DFT (PBE) run on Cu3Au-type TaIr3 finished: lattice constant a = 3.924 Å, density = 20.82 g/cm³, mean distance to the nearest neighbour = 2.775 Å [observed: a = 3.889 Å (diffraction), density = 20.6 g/cm³ (approximate)]
DFT (PBEsol) run on MgZnPI (space group P3m1), biaxial ε_∥ = +1.6%, (0001) plane finished: lattice constant a = 4.343 Å, lattice constant c = 6.968 Å, density = 3.611 g/cm³, mean distance to the nearest neighbour = 2.458 Å, shortest distance from Zn to its first shell of neighbours = 2.225 Å, longest distance from Zn to its first shell of neighbours = 2.225 Å
DFT (PBE) run on ordered Sn0.5Ge0.25Si0.25O2 (space group Cmm2), biaxial ε_∥ = +1.5%, (010) plane finished: lattice constant a = 6.582 Å, lattice constant b = 6.467 Å, lattice constant c = 6.150 Å, density = 5.913 g/cm³, mean distance to the nearest neighbour = 1.902 Å, shortest distance from Ge to its first shell of neighbours = 1.922 Å
DFT (PBEsol) run on L10 NiFe (space group P4/mmm) finished: lattice constant a = 2.476 Å, lattice constant c = 3.542 Å, density = 8.759 g/cm³, mean distance to the nearest neighbour = 2.476 Å, shortest distance from Ni to its first shell of neighbours = 2.476 Å, longest distance from Ni to its first shell of neighbours = 2.490 Å [observed: a = 2.533, c = 3.582 Å (diffraction); NiFe (tetrataenite, P4/mmm): density = 8.275 g/cm³ (calculated from cell)]
DFT (PBEsol) run on ordered In0.5Ga0.5P0.5As0.5 (space group Pm), biaxial ε_∥ = -1.2%, (100) plane finished: lattice constant a = 5.817 Å, lattice constant b = 4.019 Å, lattice constant c = 8.076 Å, density = 5.109 g/cm³, mean distance to the nearest neighbour = 2.418 Å, shortest distance from In to its first shell of neighbours = 2.521 Å
DFT (PBEsol) run on Ti2NbMo3 (space group Cmmm), biaxial ε_∥ = -1.2%, (001) plane finished: lattice constant a = 3.130 Å, lattice constant b = 4.517 Å, lattice constant c = 13.18 Å, density = 8.493 g/cm³, mean distance to the nearest neighbour = 2.681 Å, shortest distance from Ti to its first shell of neighbours = 2.660 Å
DFT (PBEsol) run on ordered Hf0.5Ti0.5NbC2 (space group C2/m), biaxial ε_∥ = +1.2%, (001) plane finished: lattice constant a = 10.58 Å, lattice constant b = 3.185 Å, lattice constant c = 5.418 Å, density = 8.501 g/cm³, mean distance to the nearest neighbour = 2.200 Å, shortest distance from Hf to its first shell of neighbours = 2.252 Å
DFT (PBEsol) run on InScMn2O6 (space group P-3m1), biaxial ε_∥ = -1.2%, (0001) plane finished: lattice constant a = 3.310 Å, lattice constant c = 11.64 Å, density = 5.495 g/cm³, mean distance to the nearest neighbour = 1.957 Å, shortest distance from O to its first shell of neighbours = 1.895 Å, longest distance from O to its first shell of neighbours = 1.926 Å